{"formula": "ilmenite-type LiTaO3", "measured": "LiTaO3 (rhombohedral, R3c): formation enthalpy = -1416 kJ/mol (powder, 298 K, oxide melt solution calorimetry with thermochemical cycle)", "xc": "PBEsol", "remark": "doubtful: it includes the strain energy of another functional's geometry", "E_f [eV/atom]": -2.80}